Calculated properties

Compound  Symmetry  Case  Functional  Remark  Result  observed
ScSbSeTe2  -  sheet  GGA-PBE  -  lowest optical-branch frequency at the BZ center (negative for an imaginary mode) 36.25 cm⁻¹  -
LiMnAs  P4/nmm  -  PET-OMat-S (machine-learned potential)  -  average volume per atom 14.9 A^3/atom  -
2H-MoTe2  -  -1% [11-20] uniaxial strain  HSE06@PBE  -  calculated band-gap energy 1.14 eV  unstrained MoTe2 (2H, P63/mmc): band gap = 0.88 eV (300 K, infrared measurement at ambient conditions)
N5 Sc4 Y1  I4/mmm, #139  +1% axial strain along [001] at fixed cross-section  GGA-PBEsol  -  near-Fermi-level density of states (DOS, window half-width ≈ 0.2 eV) 0.029 states/eV per atom; energy relative to the unstrained structure 1.326 meV per atom; uniaxial tensile stress (negative in compression) 3.786 GPa  -
Pb2HfNbO6  P4/mmm  -  GGA-PBEsol  -  crystal density 9.600 g/cm^3; ⟨dNN⟩ 2.189 Å; a-axis lattice constant 5.761 Å; c-axis lattice parameter 4.075 Å; average distance from the Nb site to its 6 nearest neighbors 2.015 Å  -
wurtzite MgTe  P63mc  -  GGA-PBE  -  calculated band-gap energy 2.51 eV  band gap = 3.49 eV (β, wurtzite, direct)
rhombohedral GaLaO3  -  (0001)-plane biaxial strain: -1.2%  PW91  -  calculated Eg^dir 3.640 eV  unstrained GaLaO3 (Pnma): band gap = 4.4 eV
Ge2STe  Cm  +2.4% uniaxial strain along [100]  GGA-PBEsol  -  electron effective mass 0.15 m0  -
Sn1 Te2  -  sheet  r²SCAN  -  near-Fermi-level density of states (DOS, window half-width ≈ 0.2 eV) 0.347 states/eV per atom  -
Rb2CdSnIBr5  Pmmm  -  GGA-PBE  -  near-Fermi-level density of states (DOS, window half-width ≈ 0.2 eV) 0.033 states/eV per atom  -
C1 Nb1 Ta1  P-3m1, #164  (11-20)-plane biaxial strain: -0.75%  GGA-PBE  -  a-axis lattice constant 3.118 Å; c-axis lattice parameter 9.870 Å; crystal density 11.35 g/cm^3; ⟨dNN⟩ 2.180 Å; minimum first-shell coordination distance d_min of C 2.177 Å; distance from C to its farthest first-shell neighbor 2.203 Å  -
ordered Rb0.4K0.6Cl  C2/m, #12  (001)-plane biaxial strain: -2%  GGA-PBEsol  -  a-axis lattice constant 15.77 Å; unit cell dimension b 5.236 Å; c-axis lattice parameter 6.742 Å; crystal density 2.887 g/cm^3; ⟨dNN⟩ 3.195 Å; minimum first-shell coordination distance d_min of Rb 3.251 Å  -
Al2PAs  F-43m  -  LDA  doubtful: it includes the strain energy of another functional's geometry  total-energy difference E − E(ordered P-4m2) 1.549 meV per atom  -
Li1 S2 Sb1  C2/c, #15  -  GGA-PBEsol  doubtful  ⟨dNN⟩ 2.604 Å  -
rock-salt CaS  -  pressure: 6 GPa  PBE+D3  -  average volume per atom 21.0 A^3/atom  CaS (Fm-3m) at ambient pressure: volume = 23.03 Å³/atom (diffraction)
tetragonal CaTiO3  I4/mcm, #140  -  GGA-PBEsol  -  highest zone-center phonon frequency of the computed cell 827.1 cm⁻¹  -